compound & symmetry & case & functional & cell volume per atom [A^3/atom] & experimental value \\
\hline
tetrataenite (NiFe) & - & - & SevenNet-l3i5 (machine-learned potential) & 11.3 & volume = 11.49 Å³/atom (diffraction) \\
Ir$_3$In$_2$Al & P4/mmm, No. 123 & - & DFT-PBEsol & 15.5 & - \\
BeLi2SnS4 & I-4 & - & optB88-vdW & 19.8 & - \\
CsRbLiAlH6 & P3m1 & - & DFT-PBEsol & 14.9 & - \\
CoTe5 & P2/m & - & DFT-PBEsol & 27.3 & - \\
B11 TiCu & - & +2.4% (100) biaxial strain & DFT (LDA) & 13.5 & unstrained TiCu (P4/nmm): volume = 14.22 Å³/atom (diffraction) \\
ScAgSSe & Cm, No. 8 & -3% (010) biaxial strain & MACE-MPA-0 (machine-learned potential) & 20.4 & - \\
Ca$_3$Hg$_2$Ga & P4/mmm, No. 123 & - & MACE-MPA-0 (machine-learned potential) & 26.6 & - \\